Formula & Symmetry & System & Functional & Remark & Result & experimental value \\
\hline
triclinic NO2 & P-1, triclinic & at 3 GPa & RS-DDH & - & calculated smallest direct gap 5.916 eV & - \\
tetragonal Ta4C5 & I4/m, tetragonal & - & r2SCAN & - & density 11.96 g/cm³; mean distance to the nearest neighbour 2.154 Å; lattice constant a 7.053 Å; lattice constant c 4.374 Å; mean distance from the C site to its first shell of neighbours 2.205 Å & - \\
trigonal V6CO2 & P-31m, trigonal & - & r2SCAN+rVV10 & - & volume 11 Å³ per atom & - \\
cubic MgCa & Pm-3m, cubic & - & MS-B86bl & doubtful & mean Fermi velocity 5.920 10⁵ m/s & - \\
C10H4Bi2S2 & P21/c & - & rVV10 & - & volume 14 Å³ per atom & - \\
rhombohedral B5AlN4P2 & R3, rhombohedral & biaxially strained by -1% in the (0001) plane & LDA & - & mean electron mass 0.72 electron masses & - \\
GeSb2Te4 & - & two-dimensional crystal, uniaxial Δa/a0 = +2%, with a the shortest lattice vector & r2SCAN & - & mean electron mass 0.12 electron masses & - \\
tetragonal RuAl2 & I4/mmm, tetragonal & -0.5% uniaxial deformation along [001] & revTPSS & - & calculated band gap 0.0 eV & unstrained RuAl2 (Fddd): band gap 0.3 eV (polycrystal, 95% dense, Arrhenius fit of resistivity above 500 K) \\
triclinic Nb2O5 & P-1, triclinic & - & rev-vdW-DF2 & - & mean electron mass 1.42 electron masses & Nb2O5 (phase not stated): electron mass 3 m_e (density-of-states) \\
TiV2NiSi2 & R-3m & - & TM & doubtful: it includes the strain energy of another functional's geometry & energy of formation 0.0 eV per atom & - \\
triclinic C6H3F5O3Se & P-1, triclinic & at 0.5 GPa & r2SCAN+D3(BJ) & without LO-TO splitting & top optical phonon 3398 cm⁻¹ & - \\
rhombohedral Pd2CuSn4 & R-3m, rhombohedral & - & PBEsol & - & volume 20 Å³ per atom & - \\